We ran GGA-PBEsol on C_N in cubic Ti3Ga2N (P4132) (1 out of 4) and found that its substitution energy E_sub is 2.31 eV. When monoclinic La2AgSi (P21/m) is calculated with GGA-PBEsol, the formation energy per atom is -0.45 eV atom⁻¹. When Zn_Mg in tetragonal MgPt2 (I41/amd) (1 out of 8) is calculated with DFT-LDA (remark: doubtful: it includes the strain energy of another functional's geometry), the substitution energy E_sub is 0.78 eV. Measurements on NpIr2 (Fd-3m) find a = 7.509 Å. We ran GGA-PBEsol on cubic NpIr2 (Fd-3m) and found that its unit-cell parameter a is 7.453 Å. When orthorhombic Cd4Hg2SeSTe4 (C222) is calculated with SG4, the mean atomic volume is 31.6 Å^3/atom. When orthorhombic RuBC (Amm2) is calculated with MACE-MPA-0 (machine-learned potential), the mean atomic volume is 9.2 Å^3/atom. We ran r²SCAN on the monoclinic Sc5HfN4(100) surface (C2/m) (20.2-Å-thick slab) and found that its average nearest-neighbor distance is 2.211 Å, its film thickness measured between the outermost atomic centers is 18.07 Å and its minimum atomic pair distance r_min is 2.177 Å. When a neutral Ge vacancy (site 2 of 4) in Co3NiGe8 (C2) (36-atom cell) is calculated with HSEsol, the DOS near E_F (about ±0.4 eV) is 0.291 states/eV per atom. When orthorhombic V5Ru3 (Cmmm) is calculated with GGA-PBEsol, the DOS near E_F (about ±0.4 eV) is 0.935 states/eV per atom. We ran GGA-PBEsol on Hg_Te (q = 0) in tetragonal CdHg2SeTe2 (I-4m2) (30-atom simulation cell, with respect to the elemental phases) and found that its E_f is 1.64 eV. When monoclinic AgBS2 (C2/c) is calculated with LAK, the calculated band gap is 2.00 eV. We ran AM05 on hexagonal Sr2Ag3In6 (P-62m) and found that its DOS near E_F (about ±0.4 eV) is 0.405 states/eV per atom.